Calculated properties

TiV3C2P2 (P3m1, #156) by r2SCAN+SOC => average volume per atom 11.4 Å³/atom
ZnO (R3m, #160) by PBEsol+D3(BJ) => average volume per atom 11.7 Å³/atom; vs measured: ZnO (P63mc): volume 11.90 Å³/atom (293 K, diffraction)
In2Ga3AlNP5 (Cm, #8) by r²SCAN => average volume per atom 20.3 Å³/atom
Cu2TeI6 (R-3, #148) by PET-MAD-S 1.6+D3(BJ) (machine-learned potential) => average volume per atom 34.4 Å³/atom